rock-salt ScSb (Fm-3m), +2% uniaxial deformation along [001] / LAK / density of states within about 0.2 eV of the Fermi level 0.144 states/eV per atom / energy relative to the unstrained cell 4.030 meV/atom / uniaxial stress, positive in tension 2.571 GPa
BAl3N4 (P-43m) / PET-MAD-S 1.6 (machine-learned potential) / volume 9.2 Å³ per atom
SiO2 (C2) / PBE0@PBE / calculated band gap 8.24 eV [experimental value: SiO2 (α-quartz, P3121): band gap 8.9 eV]
V3Ga (Pm-3n), on the lattice of Nb3Ga / PBE / mean distance to the nearest neighbour 2.666 Å / mean distance from the V site to its 14 nearest neighbours 3.010 Å
TiTaSiGe (Pmmm), -1% uniaxial deformation along [100] / PET-OMAD-S (machine-learned potential) / volume 15.4 Å³ per atom
SnSi11 (C222), ε_biax = +1.6% in the (001) plane / PBEsol / volume 16.4 Å³ per atom
orthorhombic BaTiO3, at a pressure of 9 GPa / PBE (remark: without LO-TO splitting) / top optical phonon 512 cm⁻¹ [experimental value: BaTiO3 (Amm2) at ambient pressure: highest zone-centre phonon 532 cm⁻¹ (Raman scattering)]
CrMn3O6 (R3) / PET-OMat-S (machine-learned potential) (remark: without LO-TO splitting) / top optical phonon 544 cm⁻¹
MoSeS (P-6m2) / PBE+D3(BJ) / energy of formation -0.84 eV per atom
HfWO4 (P4/mmm) / PBE / volume 10.5 Å³ per atom
alpha-GeSe, -4.5% [001] uniaxial strain, lateral dimensions fixed / GW (G0W0 from PBEsol) / calculated band gap 0.33 eV [experimental value: unstrained GeSe (Pnma): band gap 1.13 eV (single crystal, room-temperature absorption)]
Sc2WN2O2 (P-6m2) / PBEsol / density of states within about 0.2 eV of the Fermi level 0.335 states/eV per atom
Zr2SiN4 (Pm) / PET-OMAD-S (machine-learned potential) / energy of formation -1.24 eV per atom
GaS (P63/mmc), starting from the NiAs-type structure / optB88-vdW / density of states within about 0.2 eV of the Fermi level 0.324 states/eV per atom / mean Fermi velocity 6.867 10⁵ m/s / energy relative to the P-6m2 structure 231.2 meV/atom
vacancy-ordered double perovskite Cs2TeCl6 (Fm-3m), -1% uniaxial strain along [110] / PBEsol / volume 31.4 Å³ per atom [experimental value: unstrained Cs2TeCl6 (Fm-3m): volume 31.69 Å³/atom (diffraction)]
Ag5Ti2F13 (C2/m), ε_biax = +1.5% in the (001) plane / PET-MAD-S 1.6 (machine-learned potential) / volume 13.6 Å³ per atom
LuW6Sn6 (P6/mmm) / PET-OMat-S (machine-learned potential) / shear modulus (Hill average) 67.54 GPa / Young's modulus (Hill average) 176.5 GPa / elastic constant C11 262.6 GPa / elastic constant C12 118.4 GPa / elastic constant C13 77.57 GPa / elastic constant C33 296.9 GPa
BaHg2As2 (I4/mmm) / PET-OMAD-S (machine-learned potential) / lowest optical phonon at the zone centre (negative if imaginary) 46.59 cm⁻¹
HfNb5N6 (C2/m), -1.2% uniaxial deformation along [100] / r2SCAN / volume 10.9 Å³ per atom
ordered PdSe0.5Te0.5 (P-6m2), ε_biax = -1% in the (0001) plane / PBE / lattice constant a 4.021 Å / lattice constant c 5.789 Å / density 8.593 g/cm³ / mean distance to the nearest neighbour 2.729 Å / shortest distance from Pd to its first shell of neighbours 2.722 Å / longest distance from Pd to its first shell of neighbours 2.947 Å
TiW2NbS8 (P3m1), ε_biax = +2% in the (0001) plane / r²SCAN+rVV10 / density of states within about 0.4 eV of the Fermi level 0.285 states/eV per atom
In2O3 (R-3), [0001], [11-20] shear strain component = +5.4% / r2SCAN (remark: doubtful) / hole mass (harmonic mean over directions) 1.987 m_e
CoMn3Te4 (C2/m) / optB88-vdW (remark: doubtful: it includes the strain energy of another functional's geometry) / energy of formation 0.05 eV per atom
ZrPtS4 (P2/m), [010], [001] shear strain component = +6.75% / GW (G0W0 from LDA) / calculated band gap 1.01 eV